First-principles data

At the r2SCAN meta-GGA level, Ir4LaSrGe4 (P4/mmm, tetragonal) shows a near-Fermi-level density of states (DOS, window half-width ≈ 0.4 eV) of 0.352 states/eV per atom.
According to r2SCAN meta-GGA, RuTiP (P-62m, hexagonal) has a cell length a of 6.221 Å, a length of lattice vector c of 3.667 Å, a density of 7.294 g cm⁻³, an average nearest-neighbor distance of 2.450 Å and a shortest nearest-neighbor distance of 2.371 Å. When it is measured, a = 6.325 Å (powder X-ray diffraction).
At the DFT (PBEsol) level, the Gd(Y) defect (14-fold site) in Y3CTe (Cmcm, orthorhombic) (1 out of 18) shows a cell length a of 3.809 Å, a unit cell dimension b of 12.31 Å, a length of lattice vector c of 9.632 Å, an average bond length at the dopant site (2 nearest neighbors) of 2.486 Å and a ΔV/V (per-atom volumes) of 0.047 %.
According to HISS, a slab model of the (001) surface of NiCoFe (thickness ≈ 11 Å, indices referred to the ordered cell, Mn substituted for the outermost Fe) (remark: doubtful: the cells may be in different spin or electronic states, so their differences needn't come from the stated change) has a vacuum work function of 3.6 eV.
According to r2SCAN meta-GGA, Ga3SiSn4Bi4 (Cm) has a near-Fermi-level density of states (DOS, window half-width ≈ 0.4 eV) of 0.436 states/eV per atom and a Γ-point frequency of the computational cell's topmost phonon branch of 184.1 cm⁻¹.
At the r²SCAN+rVV10 level, the Mn(Al) defect (next to 1 C and 3 N) in Al8C3N4 (R-3m, rhombohedral) (1 out of 24) shows a near-Fermi-level density of states (DOS, window half-width ≈ 0.4 eV) of 0.109 states/eV per atom, a spin polarization P close to the Fermi level of 44.95 % and a largest single-site spin moment (m_max) of 3.457 μ_B.
According to HSE06 hybrid DFT, the (100) VNb4Ge3 surface (I4/mcm, tetragonal) (thickness t = 10.0 Å) has a theoretical band gap of 0.0 eV.
According to DFT (PBEsol), La4PTe3 (C2/m) has a cell volume per atom of 31 A^3/atom.
At the DFT (PBEsol) level, CdCuCsSe2 (Cmme, orthorhombic) shows a theoretical largest energy gap near the Fermi level of 1.673 eV and a theoretical occupied-unoccupied gap of 1.673 eV.
According to DFT (PBEsol), the V(S)^{0} defect (site 5 of 6) in ordered Hg0.5Zn0.5S (Pm, monoclinic) (24-atom supercell, referenced to the pure elements) has a ΔEf of 1.3 eV.
According to r2SCAN meta-GGA, the I(Te) defect in Rb3FrTe2 (P-4m2, tetragonal) (1 out of 8) (remark: doubtful) has a cell spin magnetic moment of 0.246 μ_B and a largest single-site spin moment (m_max) of 0.008 μ_B.
At the r2SCAN meta-GGA level, a (100) film of CdCoOS (about 11 Å thick (on the ordered crystal's own axes)) shows a near-Fermi-level density of states (DOS, window half-width ≈ 0.2 eV) of 0.328 states/eV per atom, a spin polarization P close to the Fermi level of -38.90 % and a largest single-site spin moment (m_max) of 2.500 μ_B.
According to AM05, the Bi(Ti) defect in ordered inverse spinel magnesium orthotitanate (1 out of 4) (remark: doubtful) has a cell spin magnetic moment of 0.008 μ_B and a largest single-site spin moment (m_max) of 0.001 μ_B.
According to SevenNet-0 (machine-learned potential), cobalt phosphoselenide (Pbca, orthorhombic) has a Voigt–Reuss–Hill shear modulus of 41.97 GPa, an E_Hill of 112.6 GPa, a Poisson's ratio (Voigt–Reuss–Hill average) of 0.342, a longitudinal wave velocity of the polycrystalline aggregate of 5.272 km/s, a polycrystalline shear wave velocity of 2.585 km/s and a ΘD (elastic) of 351.4 K.
According to r²SCAN+SOC, the (10-11) Au3Pd3Sc surface (R-3, rhombohedral) (thickness t = 11.8 Å) has a vacuum work function of 4.7 eV.
According to rMS-RPBEl, the V(Mo)^{0} defect (site 1 of 2) in Mo3Ta5 (P4/mmm, tetragonal) (supercell of 32 atoms, under molybdenum-rich conditions) (remark: doubtful: it includes the strain energy of another functional's geometry) has a ΔEf of 3.1 eV.